Ge3SnSi2N8 (space group Pm) was studied in vdW-DF-C09, where its formation energy equals -0.5 eV/atom. Within PBE, WAlN₂ (space group P3m1, No. 156) is found to have a formation energy of -0.6 eV/atom. Within PBEsol, Hf₂ZrNi₃Al₃ (space group Amm2, No. 38) is found to have a formation energy of -0.7 eV/atom. Sn2Se3S (space group R-3m) was studied in PW91 (remark: doubtful: it includes the strain energy of another functional's geometry), where its formation energy equals -0.3 eV/atom. GaScO3 (space group Cm) was studied in r2SCAN (remark: doubtful: it includes the strain energy of another functional's geometry), where its formation energy equals -2.9 eV/atom. Within SevenNet-l3i5 (machine-learned potential), PbGeO₃ (space group Cm, No. 8) is found to have a formation energy of -1.3 eV/atom. Within PBEsol, MoGeSi (space group C2/m, No. 12) is found to have a formation energy of -0.4 eV/atom. Zr₂GeSi₃O₁₂ (space group P2, No. 3) was studied in PBEsol, where its formation energy equals -2.8 eV/atom. Within r2SCAN+D3(BJ), In6Se5S (space group Cm) is found to have a formation energy of -0.7 eV/atom. Within PET-OMAD-S (machine-learned potential), TiSiC₂ (space group P6₃mc, No. 186) is found to have a formation energy of -0.1 eV/atom. Within PBE, PdTaNbSe₆ (space group Cm, No. 8) (remark: doubtful: it includes the strain energy of another functional's geometry) is found to have a formation energy of -0.7 eV/atom. Al₃BP₄ (space group P4̄3m, No. 215) was studied in PBE, where its formation energy equals -0.4 eV/atom. Within r2SCAN, Ca2Pb3Sn2Sb (space group P-4m2) (remark: doubtful: it includes the strain energy of another functional's geometry) is found to have a formation energy of -0.4 eV/atom. Within r2SCAN, a free-standing 2D crystal of HfSnZr₂O₈ (remark: doubtful: it includes the strain energy of another functional's geometry) is found to have a formation energy of -3.0 eV/atom. Within PBE, Ti₂Ni₂GePt (space group Pmn2₁, No. 31) is found to have a formation energy of -0.6 eV/atom. altaite (PbTe) was studied in LAK (remark: doubtful: it includes the strain energy of another functional's geometry), where its formation energy equals -0.4 eV/atom. Experimentally, PbTe (Fm-3m) has a formation enthalpy of -68.6 kJ/mol (cubic, 298 K). Within rev-vdW-DF2, Hf₂ZrSe₆ (space group C2/m, No. 12) (remark: doubtful: it includes the strain energy of another functional's geometry) is found to have a formation energy of -1.4 eV/atom. Within r2SCAN, cassiterite (SnO₂) (remark: doubtful: it includes the strain energy of another functional's geometry) is found to have a formation energy of -2.0 eV/atom. As measured, it has a formation enthalpy of -577.63 kJ/mol (tetragonal, 298 K). SnGeSe₂S₂ (space group P2/m, No. 10) was studied in PET-OMAD-S (machine-learned potential) (remark: doubtful: it includes the strain energy of another functional's geometry), where its formation energy equals -0.3 eV/atom. Within LDA, LaRhGe3 (space group I4mm) (remark: doubtful: it includes the strain energy of another functional's geometry) is found to have a formation energy of -0.8 eV/atom. Sn2Ge7Si3 (space group P3m1) was studied in LDA (remark: doubtful: it includes the strain energy of another functional's geometry), where its formation energy equals 0.1 eV/atom. Zn₃SSe₂ (space group R3, No. 146) was studied in LAK (remark: doubtful: it includes the strain energy of another functional's geometry), where its formation energy equals -1.0 eV/atom. C14 MgZn₂ was studied in SevenNet-0 (machine-learned potential), where its formation energy equals -0.1 eV/atom. As measured, it has a formation enthalpy of -32.7 kJ/mol (298 K, tin solution calorimetry). Within SCAN, α-SnSe (remark: doubtful: it includes the strain energy of another functional's geometry) is found to have a formation energy of -0.4 eV/atom. Experiment gives SnSe (Pnma) a formation enthalpy of -88.7 kJ/mol.